Calculated properties

Rb3Ho2TmO6 (space group No. 12)
functional: r2SCAN shifted to the HSE06 gap
remark: 4f levels left out
direct absorption onset at α = 1 μm⁻¹: 5.31 eV
theoretical absorption onset relative to the band gap: 0.19 eV
direct absorption onset at α = 10 μm⁻¹: 5.60 eV
optical absorption coefficient for vertical transitions at a wavelength of 589 nm: 0.00 per μm
η_max of an ideal 0.5 μm thick solar cell (direct transitions only): 0.0 %

Rb2Th(SH)2S2 (space group C2/m)
functional: r2SCAN+rVV10
magnitude of e²qQ/h at the Th site: 1734 MHz
highest nuclear quadrupole resonance frequency of thorium: 508 MHz
electric field gradient Vzz at H: 2.24 ×10²¹ V/m²
asymmetry parameter η of the H EFG tensor: 0.03
magnitude of e²qQ/h at the H site: 0.155 MHz
highest nuclear quadrupole resonance frequency of hydrogen: 0.117 MHz

CeZnPO (space group R-3m)
functional: DFT-r2SCAN
max. atomic-sphere spin moment ms: 0.90 Bohr magnetons

PdSn3 (space group No. 63)
functional: DFT-r2SCAN
V/N: 23.3 Å3/atom
measured: PdSn3 (Cmce): volume 22.45 Å³/atom (diffraction)